Calculated properties

r2SCAN+rVV10 gives a chemically disordered alloy of In<sub>x</sub>Al<sub>1−x</sub>As (x = 0.489) (#216) a volume of 25 Å³/atom.
DFT (r2SCAN) predicts that a chemically disordered alloy of Zr<sub>5</sub>Ge<sub>2.25</sub>Ga<sub>0.75</sub> (#193) has a volume of 20 Å³/atom.
r2SCAN+rVV10 predicts that a chemically disordered alloy of (V<sub>x</sub>Ru<sub>1−x</sub>)<sub>2</sub>O<sub>5</sub> (x = 0.75) (#59) has a volume of 12 Å³/atom.
r2SCAN+rVV10 predicts that C<sub>8</sub>H<sub>7</sub>Co<sub>2</sub>O<sub>6</sub>P (#9) has a volume of 10 Å³/atom. When C8H7Co2O6P (Cc) is measured, the volume is 9.93 Å³/atom (293 K, diffraction).
r2SCAN+rVV10 predicts that Ag<sub>2</sub>SnTeS<sub>2</sub> (#44) has a volume of 27 Å³/atom.
DFT (r2SCAN) predicts that VWO<sub>4</sub> (#65) has a volume of 11 Å³/atom.
r2SCAN+rVV10 predicts that KTcBr<sub>5</sub> (#2) has a volume of 30 Å³/atom.
DFT (r2SCAN) predicts that a random alloy of Ga0.891Al0.109As (F-43m) has a volume of 23 Å³/atom.
r2SCAN+U predicts that a chemically disordered alloy of La<sub>2</sub>NiPt<sub>0.25</sub>Ti<sub>0.75</sub>O<sub>6</sub> (#14) has a volume of 12 Å³/atom.
DFT (r2SCAN) predicts that a random alloy of Hf1.25Sc3.75Ga3 (P63/mcm) has a volume of 20 Å³/atom.
r2SCAN+rVV10 predicts that SrLaPd (#63) has a volume of 34 Å³/atom.
r2SCAN+U gives a chemically disordered alloy of BaMo<sub>0.7</sub>Sn<sub>0.3</sub>(PO<sub>4</sub>)<sub>2</sub> (#2) a volume of 14 Å³/atom.
DFT (r2SCAN) gives a chemically disordered alloy of LaY<sub>x</sub>In<sub>1−x</sub>O<sub>3</sub> (x = 0.75) (#62) a volume of 15 Å³/atom.
DFT (r2SCAN) gives KSrF<sub>3</sub> (#59) a volume of 18 Å³/atom.
DFT (r2SCAN) predicts that a random alloy of Sc0.233Y0.767Se (Fm-3m) has a volume of 23 Å³/atom.
r2SCAN+rVV10 gives a random alloy of MgTe0.979O0.021 (P63mc) a volume of 33 Å³/atom.
DFT (r2SCAN) gives a chemically disordered alloy of Sc<sub>x</sub>Mg<sub>1−x</sub>Pd<sub>3</sub> (x = 0.25) (#221) a volume of 15 Å³/atom.
r2SCAN+U gives a chemically disordered alloy of Ca<sub>x</sub>Y<sub>1−x</sub>VO<sub>3</sub> (x = 0.25) (#62) (remark: One of its two starts of the spins gave no result, and may have been far lower, so its energies are only upper limits) a volume of 11 Å³/atom.
r2SCAN+rVV10 gives La<sub>2</sub>GeAt<sub>2</sub> (#164) a volume of 39 Å³/atom.
DFT (r2SCAN) predicts that a random alloy of TiSc3Co4Ge7 (I4/mmm) has a volume of 15 Å³/atom.
DFT (r2SCAN) gives MgNi<sub>4</sub>O<sub>5</sub>(O<sub>2</sub>)<sub>2</sub> (#13) a volume of 12 Å³/atom.
r2SCAN+rVV10 gives a chemically disordered alloy of LaTe<sub>1−x</sub>Bi<sub>x</sub> (x = 0.267) (#225) a volume of 34 Å³/atom.
DFT (r2SCAN) predicts that a chemically disordered alloy of Ca<sub>3</sub>Ge<sub>0.762</sub>Pb<sub>0.238</sub>O (#221) has a volume of 21 Å³/atom.
DFT (r2SCAN) gives a chemically disordered alloy of Ti<sub>x</sub>Sc<sub>1−x</sub>B<sub>2</sub> (x = 0.75) (#191) a volume of 9 Å³/atom.
DFT (r2SCAN) predicts that a chemically disordered alloy of Ni<sub>2.25</sub>Fe<sub>0.75</sub>Ge (#221) has a volume of 11 Å³/atom.
r2SCAN+rVV10 predicts that Sr<sub>2</sub>Co<sub>3</sub> (#164) has a volume of 25 Å³/atom.
r2SCAN+rVV10 gives a chemically disordered alloy of Cd<sub>x</sub>Sn<sub>1−x</sub>Se (x = 0.625) (#186) (remark: The cell didn't keep the structure that is given, since its atoms moved up to 2.0 Å from their sites and it was strained by 6%, so its values are those of a distorted form) a volume of 29 Å³/atom.
r2SCAN+rVV10 predicts that YbSnBr<sub>4</sub> (#10) has a volume of 33 Å³/atom.
r2SCAN+U predicts that ZrVF6 (Fm-3m) has a volume of 17 Å³/atom. When ZrVF6 (Fm-3m) is measured, the volume is 16.74 Å³/atom (diffraction).
r2SCAN+rVV10 predicts that La<sub>3</sub>C<sub>2</sub> (#164) has a volume of 25 Å³/atom.
DFT (r2SCAN) predicts that a random alloy of Ga1.917Rh0.083Se3 (Cc) has a volume of 25 Å³/atom.
DFT (r2SCAN) gives a chemically disordered alloy of Mg<sub>x</sub>Cr<sub>1−x</sub>O (x = 0.625) (#225) (remark: The cell didn't keep the structure that is given, since it was strained by 7%, so its values are those of a distorted form) a volume of 10 Å³/atom.